Simulation summary

At the LDA+SOC level, Cs₂In₃ (space group I4/mmm, no. 139) shows a cell volume per atom of 37 A^3/atom. Measurements on Cs2In3 (I-4m2) find a volume of 39.42 Å³/atom (diffraction).

At the MACE-MPA-0 (machine-learned potential) level, Ba₅BiSbO₂ (space group Cm, no. 8) shows a formation energy of -1.7 eV per atom.